Computed values

According to PBE, monoclinic Cr3Te4 (-1% equibiaxial strain in (010)) has an average volume per atom of 24.4 Å³ per atom.
According to BLYP, erlichmanite (osmium disulfide) has an average volume per atom of 16.2 Å³ per atom. In the lab, OsS2 (Pa-3) shows a volume of 14.79 Å³/atom (diffraction).
At the SevenNet-l3i5 (machine-learned potential) level, Ni9Sn2Sb (I4/mmm, #139) (uniaxially strained by +3% along [100]) shows an average volume per atom of 13.0 Å³ per atom.
At the PBE level, In2Ga3PSb4 (R3m, #160) shows an average volume per atom of 30.7 Å³ per atom.
According to MACE-MPA-0 (machine-learned potential), CdZnSe2 (P3m1) (at 6 GPa) has an average volume per atom of 24.3 Å³ per atom.
At the r²SCAN level, TaNbC2 (P4/mmm) (at 10 GPa) shows an average volume per atom of 10.9 Å³ per atom.
According to PBE+D3(BJ), AgCu3O8 (Amm2, #38) has an average volume per atom of 10.6 Å³ per atom.
According to PBE+U, Ho2GdOsNi (C2/m, #12) has an average volume per atom of 23.4 Å³ per atom.